In the lab, unstrained AgTaO3 (R3c) shows a volume of 12.10 Å³/atom (diffraction). DFT-PBEsol gives cubic perovskite AgTaO₃ (biaxially strained by +3% in the (001) plane) a volume of 13 Å³ per atom.
As measured, unstrained CaF2 (Fm-3m) has a volume of 13.58 Å³/atom (diffraction). DFT (r2SCAN) gives CaF2 [P42/mnm] (+3.6% biaxial strain in the (001) plane) a volume of 17 Å³ per atom.
PET-MAD-S 1.6 (machine-learned potential) gives CdCuF₃ [P2/m] a volume of 16 Å³ per atom.
DFT (r2SCAN) predicts that ordered Cd₀.₅Zn₀.₅S [P-4m2] (-4.5% strain applied along the [100] axis) has a volume of 22 Å³ per atom.
MACE-MPA-0+D3(BJ) (machine-learned potential) predicts that Mg₂TiGeO₆ [R3] (+1% strain applied along the [0001] axis) has a volume of 10 Å³ per atom.
DFT-PBE gives ordered ZnS₀.₅Se₀.₅ [R3m] a volume of 22 Å³ per atom.
DFT-PBEsol predicts that MnNbSi₂ [P2₁] has a volume of 14 Å³ per atom.
DFT (LDA) gives BaRu₂SnO₆ [P4/mmm] (under 8 GPa pressure) a volume of 11 Å³ per atom.
GFN1-xTB (tight binding) gives ordered Ge₀.₆₂₅Si₀.₃₇₅ [P3m1] a volume of 23 Å³ per atom.
DFT-PBE predicts that anti-K2NiF4-type Ca₄Bi₂O has a volume of 27 Å³ per atom.
DFT-PBEsol gives stannite Ag₂CoSnS₄ a volume of 21 Å³ per atom.
PET-MAD-S 1.6 (machine-learned potential) gives In₃Ga₂AlP₆ [Cm] a volume of 23 Å³ per atom.